First-principles data

Mn4S2TeSe (P-6m2, No. 187)
functional: PBEsol
remark: not the ground state; doubtful
DOS within ~0.2 eV of E_F: 0.779 states/eV per atom
DOS spin polarization near E_F: -1.86 %

Na2MgSiO4 (C2221, No. 20)
functional: r2SCAN
mass per unit volume: 2.646 g/cm3
average distance from each atom to its closest neighbor: 1.837 Å
a-axis length: 7.573 Å
b-axis lattice constant: 7.648 Å
lattice parameter c: 7.035 Å
mean distance between the magnesium site and the 4 closest atoms: 1.940 Å

Cu2PdH2 (I4/mmm, No. 139), in the Li2PdH2 lattice
functional: PBEsol
average distance from each atom to its closest neighbor: 1.721 Å
mean distance between the copper site and the 5 closest atoms: 2.074 Å

Ba2FeTaO6 (P4/mmm, No. 123), under an applied pressure of 12 GPa
functional: PBEsol
magnetic moment: 0.32 μB per atom

ScIn2GaO6 (R3, No. 146), -2.4% (0001) biaxial strain
functional: PBE
remark: without LO-TO splitting
highest Γ-point phonon frequency: 626 1/cm

ordered W0.5Mo0.5S2 (P-6m2, No. 187), uniaxial strain ∥ [11-20]: +2.4%, transverse dimensions constant
functional: PBE0@PBE
calculated minimum direct band gap: 2.617 eV
lab value: unstrained W0.5Mo0.5S2 (alloy, 2H, P63/mmc): smallest direct gap 1.94 eV (80 K, reflectance spectroscopy)

ZrHfO4 (Pmmn)
functional: PBE
calculated bandgap energy: 4.22 eV

antifluorite Li2Te
functional: PBE+D3(BJ)
c44: 23.27 GPa
Poisson's ratio (Voigt–Reuss–Hill average): 0.229
isotropic aggregate V_P: 3.929 km s⁻¹
polycrystalline transverse sound velocity: 2.330 km s⁻¹
θ_D^el: 277.0 K

ordered Ga0.5In0.5N (P4/mmm, No. 123)
functional: r2SCAN
Fermi-level density of states: 0.086 states/eV per atom

MgH2 (P42/mnm), at 16 GPa
functional: PBE+D3(BJ)
V/N: 7.9 A^3/atom

ordered Sc0.75Al0.25N (Pm, No. 6)
functional: PBE
mass per unit volume: 3.534 g/cm3
average distance from each atom to its closest neighbor: 2.043 Å
a-axis length: 4.523 Å
b-axis lattice constant: 3.579 Å
lattice parameter c: 6.323 Å
lattice angle β of the conventional cell: 90.04 deg

LuAl3O6 (R3, No. 146)
functional: PBE
mass per unit volume: 5.951 g/cm3
average distance from each atom to its closest neighbor: 1.915 Å
a-axis length: 5.040 Å
lattice parameter c: 13.39 Å
mean distance between the lutetium site and the 6 closest atoms: 2.246 Å

cubic Laves phase CaNi2
functional: LDA
V/N: 14.1 A^3/atom

D022 NbAl3
functional: SevenNet-0 (machine-learned potential)
V/N: 16.1 A^3/atom

ordered Zr0.25Ti0.75O2 (P2, No. 3)
functional: rigid-ion Morse (force field)
V/N: 10.9 A^3/atom

PbBi (R-3m, No. 166)
functional: WC
remark: doubtful: it includes the strain energy of another functional's geometry
E − E(P4/mmm): 4.09 meV/atom